compound  symmetry  system  experiment  method  remark  result
CuFeBr2I2  P1, #1  Se replacing I (Se_I) (site 1 of 2), 1 in 8  -  DFT-HSE06  -  calculated largest gap near EF 1.392 eV; calculated E_gap (HOMO-LUMO) 1.392 eV; M_tot per cell 1 μ_B; maximum spin magnetic moment on a single atom 3.930 μ_B
K2CaSnO4  P2/m, #10  neutral Ca on the K site (Ca_K) (site 2 of 2), 32-atom cell  -  DFT-HSE06  -  calculated largest gap near EF 3.308 eV; calculated E_gap (HOMO-LUMO) 0.000 eV
Be2Zn3SSe4  I-4m2, #119  P replacing S (P_S), 1 in 5  -  HISS  -  calculated largest gap near EF 2.008 eV; calculated E_gap (HOMO-LUMO) 1.095 eV; M_tot per cell 1 μ_B; maximum spin magnetic moment on a single atom 0.371 μ_B
Ca4O3F2  C2/m, #12  Cl replacing O (Cl_O) (6-fold site), 1 in 9  -  mTASK  -  calculated largest gap near EF 3.945 eV; calculated E_gap (HOMO-LUMO) 2.325 eV
ordered Hf0.75Zr0.25S1.75Se0.25  P3m1, #156  Te replacing S (Te_S) (site 1 of 7), 1 in 28  -  r2SCAN+D3(BJ)  -  calculated largest gap near EF 0.763 eV; calculated E_gap (HOMO-LUMO) 0.763 eV
ordered AlP0.25As0.25Sb0.5  R3m, #160  -  -  DFT-r2SCAN  -  calculated largest gap near EF 0.882 eV; calculated E_gap (HOMO-LUMO) 0.882 eV
sodium trithiocarbonate  C2/c, #15  neutral vacancy on the C sublattice (V_C), 36-atom cell  -  HISS  -  calculated largest gap near EF 2.417 eV; calculated E_gap (HOMO-LUMO) 2.417 eV
magnesium dititanate  C2/c, #15  vanadium replacing Ti, 1 in 12  undoped MgTi2O5 (alloy, Cmcm): band gap 3.4 eV  DFT-r2SCAN  doubtful  calculated largest gap near EF 1.720 eV
Bi3Te2Se  P-3m1, #164  neutral vacancy on the Se sublattice (V_Se), 36-atom cell  -  B1WC  doubtful  calculated largest gap near EF 0.464 eV; calculated E_gap (HOMO-LUMO) 0.464 eV
ordered In0.8Al0.2P0.6Sb0.4  I-4m2, #119  Ga replacing In (Ga_In) (next to 4 P), 1 in 12  -  r2SCAN+rVV10  -  calculated largest gap near EF 0.678 eV; calculated E_gap (HOMO-LUMO) 0.678 eV
Ta4Co5Sb5  I-4  -  -  DFT-r2SCAN  -  calculated largest gap near EF 1.236 eV; calculated E_gap (HOMO-LUMO) 1.236 eV
Cd8Zn6SeS13  C2, #5  -  -  rev-vdW-DF2  -  calculated largest gap near EF 1.101 eV; calculated E_gap (HOMO-LUMO) 1.101 eV
BeZnSi2P4  I-4, #82  Cd replacing Zn (Cd_Zn), 1 in 5  -  TPSSh  -  calculated largest gap near EF 1.914 eV; calculated E_gap (HOMO-LUMO) 1.914 eV
YClBr2  C2/m, #12  Se replacing Br (Se_Br), 1 in 16  -  HSE06+D3(BJ)  -  calculated largest gap near EF 2.397 eV; calculated E_gap (HOMO-LUMO) 2.064 eV; M_tot per cell 1 μ_B; maximum spin magnetic moment on a single atom 0.702 μ_B
ordered In0.125Ga0.625Al0.25N  P-4m2, #115  P replacing N (P_N) (next to 1 Al and 3 Ga), 1 in 16  -  PBE0  -  calculated largest gap near EF 3.074 eV; calculated E_gap (HOMO-LUMO) 3.074 eV
BeAg2GeO4  I-4, #82  -  -  DFT-HSE06  -  calculated largest gap near EF 2.193 eV; calculated E_gap (HOMO-LUMO) 2.193 eV
ScAgP2O7  C2, #5  -  -  AM05  -  calculated largest gap near EF 3.084 eV; calculated E_gap (HOMO-LUMO) 3.084 eV
CuSi2P3  Cc  Ge substituting for P (site 3 of 3), 1 in 18  -  DFT-PBEsol  -  calculated largest gap near EF 0.242 eV; calculated E_gap (HOMO-LUMO) 0.000 eV
thortveitite-type manganese pyrophosphate  C2/m, #12  -  -  mBEEF  not the ground state  calculated largest gap near EF 3.196 eV; calculated E_gap (HOMO-LUMO) 3.196 eV
AgPS4  P-1, #2  Se replacing P (Se_P), 1 in 6  -  HSE06+D3(BJ)  -  calculated largest gap near EF 0.717 eV; calculated E_gap (HOMO-LUMO) 0.000 eV
tin monoxide  Pca21, #29  -  SnO (P4/nmm): band gap 0.7 eV (indirect, approximate)  rVV10  -  calculated largest gap near EF 1.668 eV; calculated E_gap (HOMO-LUMO) 1.668 eV
Hg4Zn2Se3Te3  Pm, #6  As replacing Se (As_Se) (site 1 of 3), 1 in 6  -  DFT-HSE06  -  calculated largest gap near EF 0.322 eV; calculated E_gap (HOMO-LUMO) 0.000 eV
K2CdGeO4  I-4, #82  Ga replacing Ge (Ga_Ge), 1 in 4  -  DFT-HSE06  -  calculated largest gap near EF 3.156 eV; calculated E_gap (HOMO-LUMO) 0.482 eV; M_tot per cell 1 μ_B; maximum spin magnetic moment on a single atom 0.195 μ_B
InGaBP3  Cm, #8  neutral H interstitial (H_i), 36-atom cell  -  DFT-HSE06  -  calculated largest gap near EF 0.619 eV; calculated E_gap (HOMO-LUMO) 0.619 eV; M_tot per cell 1 μ_B; maximum spin magnetic moment on a single atom 0.332 μ_B